Computed values

When MnP-type NiSi (Pnma) ([010]–[100] shear strain: +4.5%) is calculated with DFT-LDA, the mean distance to the nearest neighbour is 2.242 Å, the shortest distance from Si to its first shell of neighbours is 2.242 Å and the longest distance from Si to its first shell of neighbours is 2.686 Å.
We ran PBE+rVV10L on a 2D form of In6SSe4Te (+3.2% in-plane uniaxial strain perpendicular to the shortest lattice vector, other dimensions fixed) (remark: doubtful) and found that its electron affinity is 4.6 eV.
When RbCa$_2$V$_3$O$_{10}$ (P4/mmm) is calculated with PBE+U, the volume is 13 Å³/atom.
We ran Stillinger-Weber (force field) on Cd3ZnSe2Te2 (P3m1) and found that its shear modulus (Hill average) is 21.88 GPa, its Young's modulus (Hill average) is 57.10 GPa, its elastic constant C11 is 81.32 GPa, its elastic constant C12 is 35.32 GPa, its elastic constant C13 is 31.18 GPa and its elastic constant C33 is 81.48 GPa.
We ran PET-OMat-S (machine-learned potential) on VTiSi$_4$ (F222) and found that its volume is 13 Å³/atom.
When wurtzite BP is calculated with PET-OMat-S (machine-learned potential), the volume is 12 Å³/atom. Experiment gives BP (F-43m) a volume of 11.68 Å³/atom (diffraction).
When Ir$_2$RhCoAl$_4$ (P4/mmm) is calculated with GGA-PBE, the density of states within about 0.2 eV of the Fermi level is 0.248 states/eV per atom, the spin polarisation near the Fermi level is 31.87 % and the largest spin moment on one atom is 0.592 μB.
We ran r2SCAN meta-GGA on Zr$_2$TiGeO$_8$ (Cm) (biaxially strained by -3.6% in the (010) plane) (remark: doubtful) and found that its mean electron effective mass is 4.67 m_e.
When Ga$_2$AlSb$_2$As (P3m1) is calculated with GGA-PBEsol, the volume is 27 Å³/atom.
We ran PBE+D3(BJ) on Al$_4$Se$_3$S (P3m1) and found that its volume is 24 Å³/atom.
We ran PBE+D3(BJ)-ATM on Cu$_6$Ir$_3$Pt (P-6m2) (under 8 GPa) and found that its density of states within about 0.2 eV of the Fermi level is 0.919 states/eV per atom.
We ran GGA-PBEsol on Ca$_2$LaSiP (P4mm) and found that its density of states within about 0.2 eV of the Fermi level is 0.170 states/eV per atom.